First-principles data

Formula, Symmetry, Case, Functional, Remark, Result, observed
monoclinic VTi₃O₈, #12, (100) in-plane biaxial strain of -0.75%, PW91+U, -, maximum spin magnetic moment on a single atom 0.964 μ_B, -
rhombohedral Zn₅S₃Te₂, #160, -, GGA-PBE, doubtful: the gap is so narrow that the bands may be inverted, me* 0.10 m_0, -
tetragonal SnPbLi₂, #123, [110] axis strained uniaxially by -1.5%, GGA-PBE, doubtful, strain energy per atom 0.915 meV/atom, -
Hf10CrSb5, I422, -, GGA-PBE, -, lattice parameter along the a axis 11.02 Å; unit-cell parameter c 5.579 Å, -
tetragonal Ni₃Co₃Fe₂, #99, "ε_biax = +3% in the (001) plane, all other strains zero", MACE-MPA-0 (machine-learned potential), -, strain energy per atom 21.56 meV/atom; average in-plane stress (tensile positive) 9.693 GPa, -
cubic rhenium trioxide, -, relaxed from Im-3, r2SCAN meta-GGA, -, E_form -1.8 eV atom⁻¹, "formation enthalpy = -588.9 kJ/mol (298 K, Barin thermochemical tables)"
trigonal NiMo₂, #164, lattice parameters set to Ru₂Ni values, GGA-PBEsol, -, average nearest-neighbor distance ⟨dNN⟩ 2.503 Å; mean bond length between the Mo site and its 12 nearest neighbours 2.634 Å, -
orthorhombic Ti₃HfO₈, #47, "uniaxially strained by +1.6% along [010], zero transverse strain", GGA-PBEsol, -, calculated lowest direct band-gap energy E_dir 1.847 eV, -
tetragonal Al₂Ga₆OsEu₂, #123, -, PBE+U, -, E_form -0.2 eV atom⁻¹, -
cubic Ni₂CoFe, #216, at 6 gigapascals, GGA-PBE, -, density of states N(E) averaged over approximately EF ± 0.2 eV 1.101 states/eV per atom; Fermi-surface average of vF 2.209 10⁵ m/s; spin polarization P close to the Fermi level -69.45 %; maximum spin magnetic moment on a single atom 2.666 μ_B, -
tetragonal ZnCd₂Te₃, #119, -, PBE+D3(BJ), -, volume per atom 32 Å3/atom, -
Na2Hf3Cl8, R3m, +3% biaxial strain in the (11-20) plane, r2SCAN meta-GGA, -, calculated band gap 0.5 eV, -